Simulation summary

In the lab, unstrained BaZr0.5Sn0.5O3 (alloy, Pm-3m) shows a band gap of 4.2 eV (UV-vis diffuse reflectance at room temperature). Within HSE06@PBE, Ba2ZrSnO6 (space group P4/mmm) ((001) plane strained biaxially by +0.5%) is found to have a calculated band gap of 3.91 eV.

NbPdGe (space group P4/nmm) was studied in WC, where its calculated band gap equals 0.00 eV.

SnGeO2 (space group P4/nmm) ((001) plane strained biaxially by +1.5%) was studied in HSE06@PBE, where its calculated band gap equals 1.53 eV.

BaSnO2S (space group P4/mmm) (under 2.5 GPa pressure) was studied in PBE, where its calculated band gap equals 0.00 eV.

Within PBE, TiCoGe (space group P-62m) (+1.5% (0001) biaxial strain, out-of-plane dimension fixed) is found to have a calculated band gap of 0.00 eV.

Al3B5N8 (space group Pmm2) was studied in HSE06@PBE, where its calculated band gap equals 4.83 eV.

Within PBE, CdZn4S4Se (space group R3m) (+6.75% shear strain between [1-100] and [0001]) is found to have a calculated band gap of 0.66 eV.

Within vdW-DF-C09, Ta3NbO10 (space group Pm) is found to have a calculated band gap of 1.85 eV.

Within PBEsol, In2Ga5AlN8 (space group Cm) (+4.5% (100) biaxial strain, out-of-plane dimension fixed) is found to have a calculated band gap of 0.85 eV.

LiHTa2O6 (space group R3) (under 10 GPa pressure) was studied in PBE, where its calculated band gap equals 3.41 eV.

Measurements on TlSbS2 (P-1) find a band gap of 1.54 eV (300 K, indirect, electroabsorption). Within r²SCAN, TlSbS2 (space group R-3m) is found to have a calculated band gap of 0.34 eV.

Within GW (G₀W₀@PBE), ScBiSe2Te (space group R3m) is found to have a calculated band gap of 1.09 eV.